{"compound": "zinc telluride", "experiment": "longitudinal speed of sound 3.8 km/s (298 K), Debye temperature 220 K", "method": "MS2", "longitudinal wave velocity vl [km/s]": 3.82, "transverse sound velocity vt [km/s]": 2.10, "T_Debye [K]": 228}
{"compound": "O'3-sodium nickel oxide", "space_group": "#12", "experiment": "a = 5.321, b = 2.844, c = 5.582 Å (powder diffraction, on the paper's own axes)", "method": "r²SCAN+rVV10", "lattice parameter along the a axis [angstrom]": 5.309, "cell length b [angstrom]": 2.817, "unit-cell parameter c [angstrom]": 5.523, "crystallographic angle β [°]": 110.76}
{"compound": "cubic strontium fluoride", "space_group": "#225", "experiment": "static permittivity 6.465 (300 K, capacitance at 1 kHz)", "method": "RPBE", "static dielectric constant": 9.1}
{"compound": "pyrochlore yttrium dititanate", "method": "B3LYP", "remark": "the highest polar mode's", "zone-centre transverse optical phonon frequency [cm-1]": 543}
{"compound": "Heusler Ni2HfAl", "space_group": "Fm-3m", "experiment": "formation enthalpy -232.8 kJ/mol (high-temperature direct synthesis calorimetry)", "method": "HSE06+D3", "formation energy [eV per atom]": -0.69}
{"compound": "lillianite (Pb3Bi2S6)", "experiment": "a = 4.09, b = 13.58, c = 20.51 Å (diffraction, on the paper's own axes)", "method": "revPBE", "remark": "it relaxed far from the starting structure", "lattice parameter along the a axis [angstrom]": 4.171, "cell length b [angstrom]": 13.835, "unit-cell parameter c [angstrom]": 21.111}
{"compound": "delafossite silver indium oxide", "space_group": "#166", "system": "at the r²SCAN equilibrium geometry", "experiment": "smallest direct gap 3.0 eV (3-layer polytype, powder, diffuse reflectance)", "method": "evGW0", "calculated Eg^dir [eV]": 2.92}
{"compound": "samarium chromite", "space_group": "#62", "experiment": "a = 3.812 Å (perovskite, cubic or pseudocubic perovskite cell, on the paper's own axes)", "method": "r²SCAN+U", "lattice parameter along the a axis [angstrom]": 5.534, "cell length b [angstrom]": 7.648, "unit-cell parameter c [angstrom]": 5.350}
{"compound": "β-gallium(III) selenide", "space_group": "#9", "experiment": "Ga2Se3 (phase not stated): formation enthalpy -406 kJ/mol (298 K, emf cell)", "method": "MS2", "formation energy [eV per atom]": -0.59}
{"compound": "spinel MnFe2O4", "space_group": "Fd-3m", "method": "optB88-vdW", "G (polycrystalline average) [GPa]": 50.5, "polycrystalline elastic modulus E [GPa]": 137, "isotropic Poisson ratio ν": 0.355, "elastic stiffness constant C11 [GPa]": 202, "elastic stiffness constant C12 [GPa]": 135, "elastic stiffness constant C13 [GPa]": 135}
{"compound": "sodium ditungstate", "space_group": "#64", "method": "revPBE+D3", "remark": "D3 may have made this false; of the electrons alone, at long wavelengths", "RI": 1.79, "linear birefringence": 0.227}
{"compound": "TlAsS2", "space_group": "#14", "experiment": "volume 25.73 Å³/atom (diffraction)", "method": "GGA-PBEsol", "volume per atom [Å³ per atom]": 25.0}
{"compound": "Ta4AlC3", "space_group": "#194", "method": "r²SCAN+rVV10", "remark": "the same as without the splitting, since it is a metal in r²SCAN+rVV10", "NAC-corrected ω_max at Γ [cm-1]": 686}
{"compound": "sodium lutetium sulfide", "space_group": "#166", "method": "revPBE+D3", "calculated VBM–CBM gap [eV]": 2.22}
{"compound": "rock salt ytterbium arsenide", "experiment": "band gap 0 eV (a metal, no gap)", "method": "vdW-DF3-opt2", "calculated VBM–CBM gap [eV]": 0.00}
{"compound": "Sr3Cu2Sc2O5S2", "space_group": "#139", "method": "GGA-PBEsol", "formation energy [eV per atom]": -2.49}
{"compound": "lead(II) oxide", "space_group": "#129", "experiment": "static permittivity 25.9 (tetragonal)", "method": "HSE", "static dielectric constant": 13.6}
{"compound": "hexagonal Laves phase ScOs2", "method": "GGA-PBE", "spin magnetic moment of Os [μB]": 0.00}
{"compound": "pyrite-type OsS2", "space_group": "Pa-3", "system": "on the r2SCAN structure", "experiment": "optical gap 2.0 eV (298 K)", "method": "HISS", "calculated VBM–CBM gap [eV]": 1.13}
{"compound": "half-Heusler ZrNiSn", "space_group": "F-43m", "method": "LAK", "elastic stiffness constant C33 [GPa]": 239, "elastic stiffness constant C44 [GPa]": 68.4, "elastic stiffness constant C66 [GPa]": 68.4}
{"compound": "Heusler Rh2CuSn", "space_group": "Fm-3m", "method": "PBE+D3", "formation energy [eV per atom]": -0.37}
{"compound": "fergusonite lanthanum niobate", "experiment": "volume 13.95 Å³/atom (diffraction)", "method": "BLYP", "volume per atom [Å³ per atom]": 15.0}
{"compound": "eitelite Na2Mg(CO3)2", "method": "r²SCANh", "G (polycrystalline average) [GPa]": 42.2, "polycrystalline elastic modulus E [GPa]": 107, "isotropic Poisson ratio ν": 0.269, "elastic stiffness constant C11 [GPa]": 189, "elastic stiffness constant C12 [GPa]": 49.4, "elastic stiffness constant C13 [GPa]": 34.4}
{"compound": "empressite (AgTe)", "experiment": "volume 25.74 Å³/atom (diffraction)", "method": "GGA-PBEsol", "volume per atom [Å³ per atom]": 25.1}
{"compound": "rubidium graphite", "space_group": "#70", "experiment": "a = 4.94, c = 22.73 Å (KC8 type, on the paper's own axes)", "method": "PBE0", "lattice parameter along the a axis [angstrom]": 4.946, "cell length b [angstrom]": 8.568, "unit-cell parameter c [angstrom]": 22.438}
{"compound": "zirconium tungstate", "space_group": "#198", "experiment": "C11 161.8 GPa (0 K, resonant ultrasound), C12 75.5 GPa (0 K, resonant ultrasound)", "method": "r²SCAN+D3", "remark": "D3 may have made this false", "G (polycrystalline average) [GPa]": 31.6, "polycrystalline elastic modulus E [GPa]": 85.8, "isotropic Poisson ratio ν": 0.356, "elastic stiffness constant C11 [GPa]": 155, "elastic stiffness constant C12 [GPa]": 72.1, "elastic stiffness constant C13 [GPa]": 72.1}
{"compound": "KAsSe2", "space_group": "#9", "system": "geometry optimized at the r²SCAN+rVV10 level", "method": "evGW0", "calculated Eg^dir [eV]": 3.11}
{"compound": "GdAgGe", "space_group": "P-62m", "experiment": "a = 7.154, c = 4.237 Å (single crystal, single-crystal X-ray diffraction)", "method": "r²SCAN+D3", "lattice parameter along the a axis [angstrom]": 7.138, "unit-cell parameter c [angstrom]": 4.217}
{"compound": "Cr2AlC MAX phase", "space_group": "P63/mmc", "experiment": "a = 2.86, c = 12.8 Å", "method": "optB88-vdW", "lattice parameter along the a axis [angstrom]": 2.850, "unit-cell parameter c [angstrom]": 12.670}
{"compound": "RbOs2O6", "space_group": "#227", "method": "vdW-DF3-opt2", "spin magnetic moment of Os [μB]": 0.00}
{"compound": "YNiSi3", "space_group": "#65", "experiment": "YNiSi3 (Amm2): volume 16.59 Å³/atom (diffraction)", "method": "PBE0", "volume per atom [Å³ per atom]": 16.1}
{"compound": "thenardite-type silver sulfate", "experiment": "a = 5.82 Å (oF56, on the paper's own axes)", "method": "r²SCANh", "lattice parameter along the a axis [angstrom]": 5.638, "cell length b [angstrom]": 10.806, "unit-cell parameter c [angstrom]": 12.545}